Formula; Symmetry; Case; Functional; Remark; Result; expt.
SnSe2; -; sheet; PBEsol; -; E_vac − E_CBM 5.23 eV; -
germanium monosulfide (GeS); -; 2D form, at the lattice parameters of GeSe; HSE06; -; calculated band gap 2.41 eV; -
Ni6GaBi; Pmm2; +4.5% biaxial strain in the (010) plane; PBE; -; "longest Ni–neighbour distance in the first coordination sphere 2.924 angstrom; (010) out-of-plane strain -3.695 %"; -
orthorhombic MgVO3; Cmcm, #63; -; MACE-MPA-0 (machine-learned potential); -; average volume per atom 14.6 Å³/atom; MgVO3 (Cmmm): volume = 13.88 Å³/atom (diffraction)
monoclinic manganese phosphorus trisulfide (MnPS3); C2/m, #12; -4.5% uniaxial deformation along [100]; rev-vdW-DF2; -; average volume per atom 19.4 Å³/atom; -
SrNiMnAs2; I-4m2; -; SevenNet-0 (machine-learned potential); -; "c44 24.66 GPa; ν (Hill average) 0.313; longitudinal sound velocity v_l (polycrystalline) 3.694 km s⁻¹; v_t (polycrystal) 1.927 km s⁻¹; elastic Debye temperature θ_D 239.8 K"; -
tetragonal CdSnO2; P4/nmm, #129; under 4.5 GPa; PET-OMat-S (machine-learned potential); -; average volume per atom 19.1 Å³/atom; -
tetragonal Fe2RhCoAl4; P4/mmm, #123; -; PBE; -; average volume per atom 12.2 Å³/atom; -
LuYO3; P3m1; on the lattice of LaYO3; MACE-MPA-0 (machine-learned potential); -; "c11 118.9 GPa; c12 61.54 GPa; c13 27.70 GPa; c33 78.09 GPa; c44 -15.69 GPa"; -
rhombohedral BaMgSe2; R-3m, #166; under 6 GPa; PBE+D4; "doubtful; without LO-TO splitting"; highest Γ-point phonon frequency 340 cm-1; -
half-Heusler MgCuSb; F-43m; -0.75% biaxial strain in the (001) plane; PBEsol; -; lowest optical-branch frequency at the BZ center (negative for an imaginary mode) 166.4 cm-1; -
WMoO6; P4/mmm; -; BLYP; doubtful; average DOS within approximately ±0.2 eV of the Fermi level 0.098 states/eV per atom; -
orthorhombic Hg2CdSeTe2; Imm2, #44; -; PBEsol; -; "crystal density 7.253 g/cm^3; ⟨d_NN⟩ 2.737 angstrom; unit-cell edge length a 4.519 angstrom; b 4.522 angstrom; cell parameter along the c axis 19.00 angstrom; average distance from the Cd site to its 4 nearest neighbors 2.727 angstrom"; -
orthorhombic ordered TaW0.5Mo0.5Se4; Pmm2, #25; biaxial ε_∥ = +2.4%, (010) plane; LDA; doubtful; average DOS within approximately ±0.4 eV of the Fermi level 0.464 states/eV per atom; -
orthorhombic W3ReS8; Pmm2, #25; -1.2% uniaxial deformation along [001]; r2SCAN+D3(BJ)-ATM; -; "average DOS within approximately ±0.4 eV of the Fermi level 0.215 states/eV per atom; ΔE vs. the undeformed cell 1.629 meV per atom; uniaxial tensile stress (negative in compression) -2.397 GPa"; -
matlockite-type SrFBr; P4/nmm, #129; -; rev-vdW-DF2; -; calculated direct gap E_g,dir 4.999 eV; -